Within r²SCAN, Na$_{2}$Sn$_{2}$S$_{3}$ (Cm) is found to have a computed E$_{g}$ of 1.76 eV. Within HSE, MgSi$_{2}$O$_{5}$ (P2/c) is found to have a computed E$_{g}$ of 6.82 eV. Within HSE, Pb$_{25}$Mg$_{7}$Se$_{8}$S$_{24}$ (R3m) is found to have a computed E$_{g}$ of 1.11 eV. Within HSE, Sr$_{3}$Pb$_{2}$Ti$_{6}$SnO$_{18}$ (Amm2) is found to have a computed E$_{g}$ of 2.62 eV. Within r²SCAN, CaCu$_{9}$Zn$_{4}$ (I4/mcm) is found to have a computed E$_{g}$ of 0.00 eV. MgSi$_{2}$B$_{2}$ (P$\bar{3}$m1) was studied in r²SCAN+rVV10, where its computed E$_{g}$ equals 0.00 eV. Na$_{3}$Mg$_{6}$Sc(PO$_{4}$)$_{6}$ (R$\bar{3}$c) was studied in HSE, where its computed E$_{g}$ equals 6.44 eV. Within HSE, MgBeSiO$_{4}$ (R3) is found to have a computed E$_{g}$ of 6.86 eV. Na2GeSi3P6 (C2) was studied in HSE, where its computed E$_{g}$ equals 1.44 eV. GeSi$_{2}$O$_{6}$ (P4$_{3}$2$_{1}$2) was studied in HSE, where its computed E$_{g}$ equals 6.71 eV. La2O2(CO3) (Cmcm) was studied in HSE, where its computed E$_{g}$ equals 5.46 eV. LiNbO$_{2}$ (R3m) was studied in G0W0 with spin-orbit coupling, where its computed E$_{g}$ equals 2.41 eV. Within HSE, Lu$_{3}$Mg$_{2}$AlTi$_{2}$O$_{12}$ (I4$_{1}$/acd) is found to have a computed E$_{g}$ of 4.84 eV. MoTeSe (P63mc) was studied in G0W0 with spin-orbit coupling, where its computed E$_{g}$ equals 1.01 eV. Within HSE06 with spin-orbit coupling, LiCaMgPTe (P3m1) is found to have a computed E$_{g}$ of 2.34 eV. When Ga1.5Al0.5O3 (alloy, monoclinic beta, C2/m) is measured, the band gap is 5.15 eV (film, XPS energy loss onset). Within HSE, ordered Ga$_{1.5}$Al$_{0.5}$O$_{3}$ (Pna2$_{1}$) is found to have a computed E$_{g}$ of 4.74 eV.